Calculated properties

Within PBEsol, Au replacing Ni in tetragonal Co2FeNi (space group No. 123) (12.5% Au doping) is found to have a lattice parameter along the a axis of 3.503 angstrom, a c-axis lattice parameter of 3.515 angstrom, a mean dopant–neighbour distance over the 12 closest atoms of 2.551 angstrom and a relative change in mean atomic volume of 2.094 %.
TiSiO4 (space group C2) was studied in PBEsol, where its lattice parameter along the a axis equals 9.160 angstrom, its b-axis lattice constant equals 5.189 angstrom, its c-axis lattice parameter equals 9.151 angstrom, its mass density equals 2.138 g cm⁻³, its average nearest-neighbor distance equals 1.695 angstrom and its conventional unit-cell parameter β equals 91.89 deg.
Within PBEsol, Co substituting for Ni in Ni (space group Fm-3m) (1 in 27) is found to have a lattice parameter along the a axis of 3.463 angstrom, a mean dopant–neighbour distance over the 12 closest atoms of 2.440 angstrom and a relative change in mean atomic volume of 0.004 %.
Within PBEsol, Ni substituting for Ti in Sr3HfTi2O9 (space group Cmmm) (1 in 4) is found to have a lattice parameter along the a axis of 5.550 angstrom, a b-axis lattice constant of 16.65 angstrom, a c-axis lattice parameter of 3.969 angstrom, a mean dopant–neighbour distance over the 6 closest atoms of 1.901 angstrom and a relative change in mean atomic volume of -2.048 %.
Within PBEsol, vanadium replacing Ti in CSnTi2 MAX phase (at a (0001) biaxial strain of +1.6% (ordered structure's axes), site fraction 1/16) is found to have a lattice parameter along the a axis of 3.190 angstrom, a c-axis lattice parameter of 13.46 angstrom, a mean dopant–neighbour distance over the 3 closest atoms of 2.077 angstrom and a relative change in mean atomic volume of -0.424 %.
monoclinic Al9Nb2Ti (space group No. 12) was studied in PBEsol, where its lattice parameter along the a axis equals 9.385 angstrom, its b-axis lattice constant equals 3.816 angstrom and its c-axis lattice parameter equals 11.46 angstrom.
When ZrAs2 (Pnma) is measured, a = 6.801, b = 3.688, c = 9.033 Å (orthorhombic PbCl2-type, Pnma setting, quoted from earlier crystallographic work, on the paper's own axes). Within PBE, orthorhombic zirconium diarsenide (space group No. 62) is found to have a lattice parameter along the a axis of 6.853 angstrom, a b-axis lattice constant of 3.717 angstrom and a c-axis lattice parameter of 9.122 angstrom.
Within PBEsol, Li2ClBr (space group P3m1) is found to have a lattice parameter along the a axis of 4.008 angstrom and a c-axis lattice parameter of 6.403 angstrom.
orthorhombic NbSi4Ti3 (space group No. 47) was studied in r2SCAN, where its lattice parameter along the a axis equals 3.580 angstrom, its b-axis lattice constant equals 3.795 angstrom and its c-axis lattice parameter equals 8.687 angstrom.
Sn substituting for In in InBSb2 (space group P-4m2) (1 in 8) was studied in r2SCAN, where its lattice parameter along the a axis equals 4.108 angstrom, its c-axis lattice parameter equals 6.187 angstrom, its mean dopant–neighbour distance over the 4 closest atoms equals 2.803 angstrom and its relative change in mean atomic volume equals 0.582 %.
Within PBEsol, Si5C (space group I-4m2) is found to have a lattice parameter along the a axis of 3.573 angstrom, a c-axis lattice parameter of 15.42 angstrom, a mass density of 2.572 g cm⁻³, an average nearest-neighbor distance of 2.162 angstrom and a closest contact distance among atoms other than hydrogen of 2.038 angstrom.
tetragonal CHf4N2 (space group No. 139) was studied in r2SCAN, where its lattice parameter along the a axis equals 4.533 angstrom and its c-axis lattice parameter equals 9.237 angstrom.
Within PBEsol, Cr3CuC (space group Pm-3m) is found to have a lattice parameter along the a axis of 3.774 angstrom, a mass density of 7.156 g cm⁻³, an average nearest-neighbor distance of 2.043 angstrom and an average nearest-neighbor distance around C (CN = 6) of 1.887 angstrom.
Within PBE, Pb substituting for Al (site 1 of 2) in D022 HfAl3 (space group I4/mmm) (1 in 27) is found to have a lattice parameter along the a axis of 3.967 angstrom, a c-axis lattice parameter of 8.974 angstrom, a mean dopant–neighbour distance over the 12 closest atoms of 2.998 angstrom and a relative change in mean atomic volume of 1.775 %.
I replacing Te (next to 3 Mo) in trigonal MoSe3TeW (space group No. 156) (sublattice concentration 1/6) was studied in PBE+D3(BJ), where its lattice parameter along the a axis equals 3.326 angstrom, its c-axis lattice parameter equals 26.01 angstrom, its mean dopant–neighbour distance over the 3 closest atoms equals 2.775 angstrom and its relative change in mean atomic volume equals 0.048 %.
Within PBE, Ag substituting for Zn (site 1 of 2) in beta-ZnP2 (space group P21/c) (12.5% Ag) is found to have a lattice parameter along the a axis of 9.043 angstrom, a b-axis lattice constant of 7.358 angstrom, a c-axis lattice parameter of 7.489 angstrom, a mean dopant–neighbour distance over the 4 closest atoms of 2.481 angstrom and a relative change in mean atomic volume of 0.746 %.
Hf replacing Ti (site 1 of 2) in tetragonal NbRu4TaTi2 (space group No. 123) (12.5% Hf doping) was studied in r2SCAN, where its lattice parameter along the a axis equals 4.418 angstrom, its c-axis lattice parameter equals 6.261 angstrom, its mean dopant–neighbour distance over the 8 closest atoms equals 2.739 angstrom and its relative change in mean atomic volume equals 0.933 %.
Within PBEsol, S replacing N (next to 1 Al, 1 In and 4 Sc) in tetragonal AlInN4Sc2 (space group No. 139) (sublattice concentration 1/16) is found to have a lattice parameter along the a axis of 4.482 angstrom, a c-axis lattice parameter of 8.978 angstrom, a mean dopant–neighbour distance over the 6 closest atoms of 2.406 angstrom and a relative change in mean atomic volume of 3.694 %.
cubic C3Sn5 (space group No. 215) was studied in PBEsol, where its lattice parameter along the a axis equals 5.432 angstrom.
Within PBEsol, tetragonal Al5Cu4Fe (space group No. 123) is found to have a lattice parameter along the a axis of 2.919 angstrom and a c-axis lattice parameter of 14.73 angstrom.
Sb replacing Se in a sheet of GePtS2Se2 (sublattice concentration 1/12) was studied in PBEsol, where its lattice parameter along the a axis equals 3.507 angstrom, its b-axis lattice constant equals 6.178 angstrom, its thickness excluding van der Waals radii equals 3.229 angstrom, its mean dopant–neighbour distance over the 3 closest atoms equals 2.654 angstrom and its relative change in area per atom equals -0.226 %.
In experiments on In2PtSr (Cmcm), a = 4.475, b = 10.91, c = 7.876 Å (powder, X-ray diffraction, on the paper's own axes). orthorhombic In2PtSr (space group No. 63) was studied in PBE, where its lattice parameter along the a axis equals 4.536 angstrom, its b-axis lattice constant equals 11.09 angstrom, its c-axis lattice parameter equals 8.017 angstrom, its mass density equals 8.437 g cm⁻³, its average nearest-neighbor distance equals 2.896 angstrom and its shortest interatomic contact equals 2.819 angstrom.
N replacing S (next to 3 W) in hexagonal NbS4W (space group No. 187) (sublattice concentration 1/16) was studied in PBE+D3(BJ), where its lattice parameter along the a axis equals 3.212 angstrom, its c-axis lattice parameter equals 12.00 angstrom, its mean dopant–neighbour distance over the 3 closest atoms equals 2.020 angstrom and its relative change in mean atomic volume equals -0.684 %.
Within r²SCAN+D3(BJ), trigonal Ga3InTe4 (space group No. 156) is found to have a lattice parameter along the a axis of 4.128 angstrom and a c-axis lattice parameter of 34.36 angstrom.
Experiment gives Li6VCl8 (Fm-3m) a = 10.294 Å (powder, X-ray diffraction). Li6VCl8 (space group Fm-3m) was studied in r2SCAN, where its lattice parameter along the a axis equals 10.21 angstrom.
Within PBE+D3(BJ), Zr2SSeTe2 (space group P3m1) is found to have a lattice parameter along the a axis of 3.737 angstrom and a c-axis lattice parameter of 12.97 angstrom.
Co substituting for Si (site 8 of 8) in SnSi4 (space group R3m) (1 in 32) was studied in PBEsol, where its lattice parameter along the a axis equals 3.974 angstrom, its c-axis lattice parameter equals 48.88 angstrom, its mean dopant–neighbour distance over the 4 closest atoms equals 2.201 angstrom and its relative change in mean atomic volume equals -1.550 %.
N replacing O (site 4 of 6) in triclinic NbO6SbTi (space group No. 2) (4.17% N doping) was studied in r2SCAN, where its lattice parameter along the a axis equals 4.858 angstrom, its b-axis lattice constant equals 5.526 angstrom, its c-axis lattice parameter equals 8.669 angstrom, its mean dopant–neighbour distance over the 3 closest atoms equals 2.078 angstrom and its relative change in mean atomic volume equals 0.863 %.
Within PBE, Ga2AlN3 (space group Cm) is found to have a lattice parameter along the a axis of 11.73 angstrom, a b-axis lattice constant of 3.187 angstrom, a c-axis lattice parameter of 7.568 angstrom and a conventional unit-cell parameter β of 105.1 deg.
Nb replacing Hf in NaCl-type hafnium carbide (25% Nb doping) was studied in LDA, where its lattice parameter along the a axis equals 4.537 angstrom, its mean dopant–neighbour distance over the 6 closest atoms equals 2.269 angstrom and its relative change in mean atomic volume equals -2.659 %.
Within r2SCAN, Pb2SSe (space group Cm) is found to have a lattice parameter along the a axis of 16.97 angstrom, a b-axis lattice constant of 4.193 angstrom, a c-axis lattice parameter of 10.58 angstrom, a mass density of 7.472 g cm⁻³, an average nearest-neighbor distance of 2.867 angstrom and a conventional unit-cell parameter β of 111.5 deg.
A 2D sheet of HfSeTe was studied in PBEsol, where its lattice parameter along the a axis equals 3.793 angstrom and its thickness excluding van der Waals radii equals 3.346 angstrom.